{"compound": "ScNbW4", "space_group": "F-43m", "method": "LDA", "electronic density of states near the Fermi level (within about 0.2 eV) [states/eV per atom]": 0.403}
{"compound": "NbRh2Cu", "space_group": "Fm-3m", "method": "r2SCAN+D3(BJ)", "atomic volume [Å³ per atom]": 14}
{"compound": "PtS2", "space_group": "Fd-3m", "method": "PBEsol", "remark": "without LO-TO splitting", "highest Γ-point phonon frequency [cm⁻¹]": 349, "experiment": "PtS2 (P-3m1): highest zone-centre phonon 343 cm⁻¹ (film, Raman)"}
{"compound": "Cs2RhClBr5", "space_group": "I4mm", "method": "PBEsol", "second-order elastic constant C13 [GPa]": 10.33, "second-order elastic constant C33 [GPa]": 16.18, "second-order elastic constant C44 [GPa]": 7.44, "largest local magnetic moment (spin contribution) [Bohr magnetons]": 0.487, "Poisson's ratio (Hill)": 0.308, "polycrystalline longitudinal sound velocity [km s⁻¹]": 2.024}